Simulation summary

Crystal  Space group  System  Theory  Remark  V/N [Å^3/atom]  experimental value
Mo4S2Se3Te3  P3m1  -  PBE+D3(BJ)  -  20.6  -
tetragonal PtCu2  I4/mmm, no. 139  -  MACE-MPA-0 (machine-learned potential)  doubtful: it relaxed to a cell whose proportions differ from the given one's by over 8%  13.4  -
Ti2ZrMoC4  C2/m  +2.25% biaxial strain in the (001) plane  r2SCAN meta-GGA  -  11.2  -
monoclinic In4Ga2P3As3  Cm, no. 8  -  PET-OMat-S (machine-learned potential)  -  26.0  -
cubic K2PbClF6  Fm-3m, no. 225  -  r2SCAN meta-GGA  -  21.3  -
Rh2S3  R-3c  at 1.5 GPa  DFT (PBE)  -  16.4  Rh2S3 (Pbcn) at ambient pressure: volume = 15.54 Å³/atom (diffraction)
rhombohedral GeSi6C7  R3m, no. 160  -  GFN1-xTB (tight binding)  -  11.4  -
monoclinic KLaSiS4  P21/m, no. 11  -1.2% biaxial strain in the (001) plane  r2SCAN meta-GGA  -  25.6  -
Fe2Ni  P-3m1  -  r2SCAN meta-GGA  -  11.5  -
Ni2CuSn  F-43m  at 3 GPa  MACE-MPA-0 (machine-learned potential)  -  13.1  Ni2CuSn (Fm-3m) at ambient pressure: volume = 13.05 Å³/atom (diffraction)
hcp Ir  -  -  LAK  -  14.7  Ir (Fm-3m): volume = 14.15 Å³/atom (diffraction)
trigonal NbW2C2N  P3m1, no. 156  -  PET-OMat-S (machine-learned potential)  -  10.8  -
orthorhombic ordered SrZr0.5Hf0.5O3  Amm2, no. 38  at 2 GPa  DFT (PBEsol)  -  13.8  -
monoclinic Zn6S2SeTe3  Cm, no. 8  -  SevenNet-0 (machine-learned potential)  -  25.3  -
monoclinic ordered Ge0.125Si0.875  Cm, no. 8  -  DFT (PBEsol)  -  20.4  -
monoclinic Ga2AlN3  Cm, no. 8  -  AM05  -  11.2  -